Ag$_{2}$Al$_{2}$Se$_{3}$S (C2, #5); DFT (PBEsol); volume 23.1 Å³ per atom
GeC (germanium carbide) (R$\bar{3}$m, #166), biaxially strained by +3% in the (10$\bar{1}$0) plane; OFR2; volume 13.0 Å³ per atom
intermetallic Ti$_{3}$In (P4/mmm, #123); PET-OMat-S (machine-learned potential); volume 18.5 Å³ per atom
intermetallic Zr$_{4}$RhCu (Cmmm, #65); DFT (PBEsol); volume 18.7 Å³ per atom
MgBi$_{2}$F$_{12}$ (magnesium bismuth fluoride) (P$\bar{1}$, #2); vdW-DF2; volume 14.6 Å³ per atom
NaAcPb2Se3S (Immm); DFT (r2SCAN); volume 29.0 Å³ per atom
Cd$_{2}$Hg$_{3}$STe$_{4}$ (R3m, #160); optPBE-vdW; volume 34.9 Å³ per atom
Na2ZnSnCl6 (R3); r2SCAN+SOC; volume 24.9 Å³ per atom
CaSnO$_{3}$ (calcium stannate) (Cmcm, #63), uniaxial [100] strain of +2%; rigid-ion Morse (force field); volume 12.3 Å³ per atom [observed: unstrained CaSnO3 (Pm-3m): volume 10.97 Å³/atom (diffraction)]
Ag$_{2}$ZnSiSe$_{2}$S$_{2}$ (C2, #5); optPBE-vdW; volume 23.3 Å³ per atom
Mg2TeSe (Pmc21); DFT (PBEsol); volume 29.6 Å³ per atom
In$_{2}$AlAs$_{2}$Sb (Imm2, #44); DFT (r2SCAN); volume 28.7 Å³ per atom
LiIrTe$_{2}$ (lithium iridium telluride) (P6$_{3}$/mmc, #194); vdW-DF3-opt2; volume 24.4 Å³ per atom
intermetallic V$_{2}$Ta (P$\bar{3}$m1, #164); DFT-LDA; volume 14.2 Å³ per atom [observed: V2Ta (Fd-3m): volume 15.29 Å³/atom (diffraction)]
HgIn$_{4}$Sb$_{4}$Se (R3m, #160); hybrid DFT (HSE06); volume 34.1 Å³ per atom
CaIn2PbI3Br3 (P1); r2SCAN+SOC; volume 40.8 Å³ per atom
GeBiTe$_{3}$ (R$\bar{3}$, #148); SCAN+rVV10; volume 33.6 Å³ per atom
intermetallic Nb$_{2}$Ni$_{3}$Co (R$\bar{3}$m, #166); r2SCAN-L; volume 12.8 Å³ per atom
MgCdSnS3 (P3m1), -0.5% biaxial strain in the (11-20) plane; r2SCAN-L; volume 20.7 Å³ per atom
D022 VAl3 (I4/mmm), -1.6% uniaxial strain along [100]; TM; volume 14.2 Å³ per atom
MgSSeTeZn2 (#8); hybrid DFT (HSE06); volume 25.0 Å³ per atom
intermetallic Pt$_{3}$Cu$_{2}$ (R$\bar{3}$m, #166), under 16 GPa pressure; mBEEF; volume 12.7 Å³ per atom
kesterite Cu2CdGeSe4 (I-4); DFT-LDA; volume 22.0 Å³ per atom
In$_{2}$Al$_{2}$As$_{3}$Sb (R3m, #160), uniaxial [1$\bar{1}$00] strain of +1%; HISS; volume 26.8 Å³ per atom
SrPtP$_{2}$ (strontium platinum phosphide) (P2/m, #10); DFT (r2SCAN); volume 21.7 Å³ per atom
hexagonal-diamond germanium, uniaxial [1$\bar{1}$00] strain of +1.5%; Tersoff (force field); volume 22.8 Å³ per atom [observed: unstrained Ge (Fd-3m): volume 22.64 Å³/atom (298 K, diffraction)]
AlO (aluminium monoxide) (Immm, #71); DFT (r2SCAN); volume 12.5 Å³ per atom
intermetallic PdAu$_{2}$Zn$_{2}$ (R$\bar{3}$m, #166), under 4.5 GPa pressure; MS0; volume 14.6 Å³ per atom
akimotoite (magnesium metasilicate); rigid-ion Morse (force field); volume 9.3 Å³ per atom [observed: volume 8.75 Å³/atom (diffraction)]
YScSeS (Pm, #6); BEEF-vdW; volume 21.2 Å³ per atom
LiAlSi$_{2}$O$_{6}$ (C222, #21); DFT (r2SCAN); volume 13.0 Å³ per atom [observed: LiAlSi2O6 (C2/c): volume 9.73 Å³/atom (293 K, diffraction)]
BaCN$_{2}$ (barium cyanamide) (R$\bar{3}$m, #166); PBEsol0; volume 19.8 Å³ per atom